crystal  space group  system  method  remark  result  measured
ordered Ca3Si0.5Ge0.5O  Imm2, #44  -  DFT-PBE  -  largest Ge–ligand distance in the first coordination shell 3.645 Å  -
hcp Ag  P6_3/mmc, #194  -0.75% (11-20) biaxial strain  DFT (r2SCAN)  doubtful: the k-mesh, or the interpolation on it, may be too coarse  c 4.701 Å; mean nearest-neighbor separation 2.888 Å; shortest Ag–neighbor distance in the first coordination shell 2.888 Å; largest Ag–ligand distance in the first coordination shell 2.933 Å  unstrained Ag (2H, P63/mmc): c = 4.8 Å
PbSeO3  -  sheet, -1.5% biaxial strain in its plane  WC  -  E_vac − E_CBM 2.19 eV  -
Bi  -  freestanding sheet  DFT (r2SCAN)  doubtful: the k-points may have missed a band edge, or a crossing of bands  ionization potential (IP) 4.13 eV  -
cubic double perovskite MoMnSr2O6  Fm-3m, #225  -  DFT-PBEsol  -  near-Fermi-level density of states (DOS, window half-width ≈ 0.2 eV) 0.259 states/eV per atom; spin polarization near the Fermi level -56.92 %; highest spin magnetic moment among all atomic sites 1.698 μ_B  MoMnSr2O6 (P21/c): ordered moment 4.17 μB (for Mn, 1.8 K, neutron powder diffraction)
corundum V2O3  R-3c  +4.5% shear strain between [0001] and [1-100]  DFT-PBEsol  -  highest spin magnetic moment among all atomic sites 1.013 μ_B; E(ε) − E(0) 9.829 meV atom⁻¹; shear stress 7.328 GPa  unstrained V2O3 (R-3c): ordered moment 1.2 μB (for V)
tetradymite-type Sb2SeTe2  -  -1.6% (0001) biaxial strain  PET-OMat-S+D3(BJ) (machine-learned potential)  without LO-TO splitting  highest optical phonon frequency at Γ 188 1/cm  unstrained Sb2SeTe2 (rhombohedral tetradymite-type, R-3m): highest zone-centre phonon 168 cm⁻¹ (300 K, polarised micro-Raman)
β-tridymite SiO2  P6_3/mmc, #194  +2.4% uniaxial deformation along [11-20]  Vashishta (force field)  -  volume per atom 17.3 Å3/atom  unstrained SiO2 (P63/mmc): volume 15.23 Å³/atom (diffraction)
NbWMoS6  Cm  +3% biaxial strain in the (010) plane  PBE+D3(BJ)  -  volume per atom 18.4 Å3/atom  -
SnTiS4  P-3m1, #164  +2.4% (0001) biaxial strain  PBE+D3(BJ)  -  lowest Γ-point phonon frequency excluding acoustic modes (imaginary reported as negative) 30.63 1/cm  -
MnZnTe2  P-4m2  -  MACE-MPA-0 (machine-learned potential)  not the ground state  volume per atom 31.3 Å3/atom  -
ScLaMgO4  I4mm, #107  under 2 GPa pressure  GW (G0W0 from PBE)  -  theoretical energy band gap 4.31 eV  -
Al2CuRu  Cmmm, #65  -0.5% (100) biaxial strain  DFT-PBEsol  -  theoretical energy band gap 0.00 eV  -
WTi  P4/mmm, #123  -  DFT-PBE  -  ΔHf 0.15 eV atom⁻¹  -
HfZrSeS3O2  -  sheet, +1% biaxial strain in its plane  DFT-PBE  -  effective mass of electrons 0.76 m_0  -
Ge4NH4Br  -  sheet  HSE06@PBE  -  theoretical smallest direct gap 2.054 eV  -
AgInO  Cmme, #67  -  DFT-PBE  doubtful  near-Fermi-level density of states (DOS, window half-width ≈ 0.2 eV) 0.067 states/eV per atom  -
Al3As2Sb  C222, #21  -  revTPSS  -  theoretical energy band gap 0.97 eV  -
ordered Sc0.5Ga0.5N  R-3m, #166  -  hybrid DFT (HSE06)  -  theoretical smallest direct gap 4.253 eV  -
PdPtGeSi  Pm, #6  -  SevenNet-l3i5 (machine-learned potential)  without LO-TO splitting  highest optical phonon frequency at Γ 351 1/cm  -
InScSi2O7  C2, #5  +2.25% shear, axes [010] and [001]  DFT-PBEsol  -  theoretical energy band gap 3.58 eV  -
AgAu4  C2/m, #12  +1.5% axial strain along [010] at fixed cross-section  PET-OMAD-S (machine-learned potential)  -  E(ε) − E(0) 2.182 meV atom⁻¹; uniaxial normal stress (compression negative) 2.692 GPa  -
BAl2As3  P3m1  -  GLLB-SC  -  theoretical energy band gap 0.71 eV  -
PbSnBa2O6  P4/mmm, #123  -  DFT (LDA)  doubtful  near-Fermi-level density of states (DOS, window half-width ≈ 0.2 eV) 0.056 states/eV per atom  -
Sn2Pb3Se2Te3  I4mm, #107  +3% axial strain along [110] at fixed cross-section  DFT-PBE  -  theoretical smallest direct gap 0.331 eV  -
PbBr2  P-3m1, #164  -  PBE0@PBE  -  theoretical smallest direct gap 4.030 eV  PbBr2 (Pnma): optical gap 3.93 eV (8 K, two-photon excitation spectroscopy)
InTe  C2/m  -  PBE+D3(BJ)  -  volume per atom 30.5 Å3/atom  InTe (Fm-3m): volume 29.22 Å³/atom (diffraction)
ordered In0.5Al0.5N  R3m, #160  under 8 GPa pressure  MACE-MPA-0 (machine-learned potential)  -  volume per atom 12.5 Å3/atom  -
AgFeC2O6  R-3  -  DFT-PBE  not the ground state; without LO-TO splitting  highest optical phonon frequency at Γ 1324 1/cm  -
WMoS3Se  P3m1  -  PBEsol0  -  theoretical smallest direct gap 2.987 eV  -
ordered ZrS1.5Se0.5  P3m1, #156  -  DFT (LDA)  doubtful: the gap is so narrow that the bands may be inverted  effective mass of electrons 0.52 m_0  -
HfZrV2Si4  Pmm2  -  DFT-PBEsol  -  volume per atom 15.3 Å3/atom  -